PBEsol run on As1 Nb2 Rb3 Se11 [Cc] finished: E_f = -0.7 eV per atom
r2SCANh run on willemite (zinc silicate) finished: E_f = -2.3 eV per atom [experimental value: formation enthalpy -1643.1 kJ/mol (298 K)]
PBE run on Ba5Nb4O15 [P-3m1] finished: E_f = -2.9 eV per atom
vdW-DF-cx run on Cr₂GaC (chromium gallium carbide) [P6₃/mmc] finished: E_f = -0.2 eV per atom
PBEsol run on 2H-tin disulfide [P3̄m1] finished: E_f = -0.4 eV per atom [experimental value: formation enthalpy -167.4 kJ/mol (298 K)]
B3LYP run on Fe4 O5 [Cmcm] finished: E_f = -1.6 eV per atom
revPBE+D3 run on KF (potassium fluoride) [Fm3̄m] finished: E_f = -2.8 eV per atom [experimental value: formation enthalpy -567 kJ/mol (298.15 K, National Bureau of Standards evaluated thermochemical data)]
revTPSS run on CaAlSiN₃ (CASN) [Cc] finished: E_f = -1.4 eV per atom
BLYP run on marcasite-type chromium diantimonide finished: E_f = 0.1 eV per atom
optB88-vdW run on full-Heusler Ru₂TiSi finished: E_f = -0.8 eV per atom
vdW-DF3-opt2 run on orthorhombic perovskite NaOsO₃ finished: E_f = -1.4 eV per atom
BEEF-vdW, with its ensemble's spread run on Cr₂(SO₄)₃ (chromium(III) sulfate) [R3̄] finished: E_f = -1.5 eV per atom [experimental value: formation enthalpy -695.7 kcal/mol, or -1.775 eV/atom (298 K)]
PBE run on Na2 S6 Sn2 Zn1 [Fdd2] finished: E_f = -0.7 eV per atom
HSE06+D3 run on Mg3Al2Si3O12 [Ia-3d] finished: E_f = -3.1 eV per atom [experimental value: formation enthalpy -1484.9 kcal/mol (298 K)]
optB86b-vdW run on TaNi3 [P21/m] finished: E_f = -0.4 eV per atom
rev-vdW-DF2 run on Ag2 Sc1 [I4/mmm] finished: E_f = -0.3 eV per atom
optB86b-vdW run on rock-salt AgCl [Fm-3m] finished: E_f = -0.5 eV per atom [experimental value: formation enthalpy -0.6587 eV/atom (chlorargyrite, 298.15 K)]
PBEsol run on cubic SrF2 [Fm-3m] finished: E_f = -4.0 eV per atom [experimental value: formation enthalpy -289 kcal/mol, or -4.177 eV/atom (298 K)]
revPBE+D3 run on F2 S3 Sn1 Sr2 [Pnma] finished: E_f = -2.3 eV per atom
PBE0 run on chalcopyrite cadmium germanium phosphide finished: E_f = -0.2 eV per atom [experimental value: formation enthalpy -0.252 eV/atom]
RPBE run on Cr2O3 [R-3c] finished: E_f = -1.8 eV per atom [experimental value: formation enthalpy -270 kcal/mol (298 K)]
vdW-DF3-opt2 run on B6 Br1 K3 O10 [R3m] finished: E_f = -2.5 eV per atom
r2SCAN, corrected for spin-orbit coupling run on half-Heusler TiCoSn finished: E_f = -0.3 eV per atom
rVV10 run on C15 ZrMo₂ [Fd3̄m] finished: E_f = -0.1 eV per atom [experimental value: formation enthalpy -17.4 kJ/mol (powder, high-temperature direct synthesis calorimetry)]